We ran HSE06 on LaSc(BO3)2 (space group P-1) and found that its calculated smallest valence-to-conduction band separation at the same k-point is 6.74 eV.

We ran HSE06 on Mg2Hf5O12 (space group P1) and found that its calculated smallest valence-to-conduction band separation at the same k-point is 6.15 eV and its calculated E_g^SOC is 6.10 eV.

When EuMg3(BF4)8 (space group C2/m) is calculated with HSE06, the calculated smallest valence-to-conduction band separation at the same k-point is 4.44 eV.

We ran HSE06 on Hf2GeO6 (space group I4_1/a) and found that its calculated smallest valence-to-conduction band separation at the same k-point is 6.21 eV and its calculated E_g^SOC is 6.18 eV.

We ran HSE06 on SrLaZnTaO6 (space group Pc) and found that its calculated smallest valence-to-conduction band separation at the same k-point is 5.67 eV, its crystal density is 7.35 g cm⁻³ and its decomposition energy (negative if stable) is 10 meV atom⁻¹.

We ran HSE06 on Cs2Zn2ZrSe4S (space group C2/m) and found that its calculated smallest valence-to-conduction band separation at the same k-point is 1.42 eV and its calculated E_g^SOC is 1.41 eV.

When LaMg3Sb3 (space group R-3) is calculated with HSE06, the calculated smallest valence-to-conduction band separation at the same k-point is 1.76 eV and the calculated E_g^SOC is 0.97 eV.

When RaBa4O5 (space group P6_3/mmc) is calculated with r²SCAN+rVV10, the calculated smallest valence-to-conduction band separation at the same k-point is 2.86 eV.

We ran HSE06 on Be3Al2Si6O18 (space group P6/mcc) and found that its calculated smallest valence-to-conduction band separation at the same k-point is 7.33 eV. In the lab, Be3Al2Si6O18 (P6/mcc) shows a band gap of 8.9 eV (single crystal, 300 K, estimate from VUV reflection and luminescence excitation spectra).

When InGaSeS2 (space group R-3m) is calculated with HSE06+D3, the calculated smallest valence-to-conduction band separation at the same k-point is 2.06 eV, the calculated E_g^SOC is 2.02 eV, the crystal density is 4.79 g cm⁻³ and the decomposition energy (negative if stable) is 21 meV atom⁻¹.

When Al2F7 (space group I-4m2) is calculated with r2SCAN, the calculated smallest valence-to-conduction band separation at the same k-point is 4.66 eV.

When KCu2TaS4 (space group Ama2) is calculated with HSE06, the calculated smallest valence-to-conduction band separation at the same k-point is 3.07 eV.

We ran HSE06 on AgInGeS4 (space group I-4) and found that its calculated smallest valence-to-conduction band separation at the same k-point is 2.84 eV.

We ran HSE06 on As2Se5 (space group Fdd2) and found that its calculated smallest valence-to-conduction band separation at the same k-point is 2.46 eV and its calculated E_g^SOC is 2.34 eV.

When YGaF6 (space group R-3) is calculated with HSE06, the calculated smallest valence-to-conduction band separation at the same k-point is 9.23 eV.

We ran PBE0 on PbSb2O6-type CaSb2O6 and found that its calculated smallest valence-to-conduction band separation at the same k-point is 5.99 eV and its crystal density is 5.23 g cm⁻³.

When HfZrO4 (space group C2/m) is calculated with HSE06, the calculated smallest valence-to-conduction band separation at the same k-point is 6.43 eV.

We ran HSE06 on Sc3AlO6 (space group R3) and found that its calculated smallest valence-to-conduction band separation at the same k-point is 6.37 eV.

When YCuMg3S5 (space group C2/m) is calculated with HSE06, the calculated smallest valence-to-conduction band separation at the same k-point is 2.79 eV.

We ran HSE06 on hexagonal InGaO3 (space group P6_3/mmc) and found that its calculated smallest valence-to-conduction band separation at the same k-point is 3.54 eV, its calculated E_g^SOC is 3.31 eV, its crystal density is 6.73 g cm⁻³ and its decomposition energy (negative if stable) is 10 meV atom⁻¹. In the lab, InGaO3 (β-Ga2O3 type, C2/m) shows a band gap of 3.3 eV (approximate).

When Ti12O23(O2) (space group Cm) is calculated with HSE06, the calculated smallest valence-to-conduction band separation at the same k-point is 3.90 eV, the crystal density is 3.80 g cm⁻³ and the decomposition energy (negative if stable) is 46 meV atom⁻¹.

When Sr3YAlNb4SiO14 (space group P2_1) is calculated with HSE06, the calculated smallest valence-to-conduction band separation at the same k-point is 2.47 eV.

We ran HSE06 on Te2O5 (space group P2_1) and found that its calculated smallest valence-to-conduction band separation at the same k-point is 3.54 eV and its calculated E_g^SOC is 3.28 eV.

We ran HSE06 on BaSr2GeI2 (space group C2/m) and found that its calculated smallest valence-to-conduction band separation at the same k-point is 1.00 eV.

When Li2CeCl6 (space group P42/mnm) is calculated with HSE06, the calculated smallest valence-to-conduction band separation at the same k-point is 2.72 eV and the calculated E_g^SOC is 2.59 eV.

We ran HSE06 on Ba3NiC6 (space group P6_3/m) and found that its calculated smallest valence-to-conduction band separation at the same k-point is 1.27 eV.

We ran HSE06 on KNbTeO6 (space group Ima2) and found that its calculated smallest valence-to-conduction band separation at the same k-point is 4.43 eV.

We ran HSE06 on Mg2In2O5 (space group Pbam) and found that its calculated smallest valence-to-conduction band separation at the same k-point is 3.25 eV and its calculated E_g^SOC is 3.25 eV.

When Bi3InS6 (space group R3m) is calculated with HSE06+D3, the calculated smallest valence-to-conduction band separation at the same k-point is 1.27 eV, the calculated E_g^SOC is 0.62 eV, the crystal density is 6.51 g cm⁻³ and the decomposition energy (negative if stable) is 52 meV atom⁻¹.

When ZnNiSi2O6 (space group C2/c) is calculated with r²SCAN+U, the calculated smallest valence-to-conduction band separation at the same k-point is 4.16 eV.

We ran HSE06 on Li4YMgN3 (space group C222) and found that its calculated smallest valence-to-conduction band separation at the same k-point is 3.42 eV and its calculated E_g^SOC is 3.39 eV.

We ran HSE06 on MoSi2N4 (space group R3m) and found that its calculated smallest valence-to-conduction band separation at the same k-point is 2.61 eV and its calculated E_g^SOC is 2.26 eV. As measured, MoSi2N4 (P-6m2) has a band gap of 1.94 eV (film, 2D layer grown by CVD).